With DFT-r2SCAN, we obtain for CsMnCoAs2 [P4/mmm] a density of 5.53 g/cm³, an energy above competing phases of 21 meV/atom, a cohesive energy of 3.35 eV/atom and a states at Fermi level of 0.44 per eV per atom.
With r2SCAN+U, we obtain for MnFeO3 [Cc] a volume of 10 Å³ per atom.
Calculations on Ba3CuBeO5 [P21/m] with DFT-r2SCAN yield an energy of formation of -2.4 eV per atom.
With DFT-PBE, we obtain for LiTaN2 [R-3m] a density of 8.49 g/cm³ and a cohesive energy of 6.11 eV/atom.
With r2SCAN+rVV10, we obtain for AgSbP2 [I-42d] an energy of formation of 0.2 eV per atom.
Calculations on K3PtH5 [P4/mbm] with DFT-r2SCAN yield a net moment of 0.0 μB per atom.
Calculations on silicon dioxide [I-4] with DFT-PBE yield a calculated least direct gap of 5.90 eV. In experiments on SiO2 (P42/mnm), the optical gap is 8.75 eV (single crystal, 290 K, optical absorption threshold).
Calculations on Co2FeS4 [Imma] with DFT-r2SCAN yield a calculated band gap of 0.0 eV.
Calculations on Pb2NiIrO6 [C2/m] with DFT-r2SCAN yield a largest atomic moment of 1.62 μB, a magnetisation of 0.00 T, a size of the spin polarisation at Fermi level of 0.0 % and a lead of parallel spins over the best other order of -36 meV per magnetic atom.
Calculations on NaNiH3 [Pm-3m] with DFT-PBE yield a density of 3.57 g/cm³, a cohesive energy of 2.69 eV/atom and a states at Fermi level of 0.17 per eV per atom.
Calculations on Zr6Co23 [Fm-3m] with DFT-r2SCAN yield a volume of 13 Å³ per atom. In experiments on it, the volume is 13.17 Å³/atom (diffraction).
Calculations on Li3Cu5S5 [P3m1] with DFT-r2SCAN yield a density of 4.13 g/cm³, a cohesive energy of 3.66 eV/atom and a states at Fermi level of 0.363 per eV per atom.
Calculations on Ta3Nb2S2 [I4/mmm] with DFT-r2SCAN yield a volume of 17 Å³ per atom.
Calculations on Ca2Pt [Pnnm] with DFT-PBE yield a density of 4.78 g/cm³, an energy above competing phases of 77 meV/atom, a cohesive energy of 3.81 eV/atom and a states at Fermi level of 0.25 per eV per atom.
Calculations on ordered Ga0.6Al0.4As [I-4m2] with DFT-HSE06 yield a calculated band gap of 1.8 eV. Measurements on Ga0.6Al0.4As (alloy, F-43m) find a band gap of 1.92 eV (film, 296 K, band-edge photoluminescence peak energy, composition by AES).
With DFT-r2SCAN, we obtain for Sr3Rh2O5Cl2 [I4/mmm] a net moment of 0.0 μB per atom.